Computed values

We ran LDA on Cd$_{6}$S$_{3}$SeTe$_{2}$ [P3m1, #156] and found that its formation energy is -0.5 eV per atom.
When ZrNbN$_{2}$ [P$\bar{6}$m2, #187] (-0.5% biaxial strain parallel to (0001)) is calculated with PBEsol (remark: without LO-TO splitting), the top zone-centre optical mode is 653 cm-1.
When Ga3PAs2 [I-4m2] (on the lattice of Al3PAs2) is calculated with PBE, the mean NN distance is 2.438 Å and the avg. NN distance at the Ga site (4 neighbors) is 2.448 Å.
When InS [I4/mcm, #140] (ε = +2.25% along [110], all other strain components zero) is calculated with PBEsol, the strain energy per atom is 1.532 meV atom⁻¹ and the uniaxial stress (tension positive) is 0.941 GPa.
We ran LDA on hexagonal H$_{2}$CdO$_{2}$ (ε = -1.5% along [0001], all other strain components zero) (remark: without LO-TO splitting) and found that its top zone-centre optical mode is 3545 cm-1. Experimentally, unstrained H2CdO2 (P-3m1) has a highest zone-centre phonon of 3607 cm⁻¹ (powder, infrared absorption).
We ran SCAN on PbTiO$_{3}$ [Pm$\bar{3}$m, #221] (lattice parameters set to PbZrO$_{3}$ values) (remark: doubtful) and found that its hole effective mass (harmonic mean over directions) is 1.722 m_e.
We ran rSCAN on BN [Fmm2, #42] and found that its computed electronic band gap is 3.9 eV. In the lab, BN (phase not stated) shows a band gap of 6.4 eV (300 K, indirect).
When ordered Si$_{0.5}$Ge$_{0.5}$ [Ama2, #40] (-1.6% strain applied along the [100] axis) is calculated with r²SCAN, the wavenumber of the lowest-lying optical phonon at the Brillouin zone centre (negative if imaginary) is 71.98 cm-1.
When CdScInO$_{4}$ [R3m, #160] (+3% strain applied along the [0001] axis) is calculated with r²SCAN, the electron effective mass is 0.27 m_e.
We ran PET-OMAD-S (machine-learned potential) on Ti$_{4}$NbN$_{5}$ [C2/m, #12] (+0.75% biaxial strain parallel to (100)) and found that its V/N is 10 Å3/atom.
We ran PBEsol on Pb$_{2}$SnTiO$_{6}$ [P4/mmm, #123] (pressurized to 6 GPa) and found that its lattice constant a is 5.587 Å, its unit-cell edge length c is 3.971 Å, its ρ$_{calc}$ is 9.069 g/cm^3, its mean NN distance is 2.117 Å, its minimum distance from Sn to its nearest neighbors is 1.986 Å and its maximum first-shell bond length around tin is 2.026 Å.
We ran PW91 on RhIrO$_{4}$ [Cmmm, #65] (+2% biaxial strain parallel to (100)) and found that its V/N is 11 Å3/atom.
We ran PBEsol+SOC on an atomically thin sheet of ordered WS$_{1.5}$Se$_{0.5}$ (remark: doubtful) and found that its valence band maximum below the vacuum level is 5.1 eV.
We ran rev-vdW-DF2 on Nb2WMoS8 [P-6m2] and found that its computed electronic band gap is 0.0 eV.
When L10 CoNi [P4/mmm, #123] (pressurized to 5 GPa) is calculated with PBEsol, the V/N is 10 Å3/atom.
When Hf$_{2}$Pb$_{3}$C$_{3}$Sn$_{2}$ [R3m, #160] (lattice parameters set to Ge$_{2}$Pb$_{3}$C$_{3}$Sn$_{2}$ values) is calculated with PBEsol, the computed electronic band gap is 0.0 eV.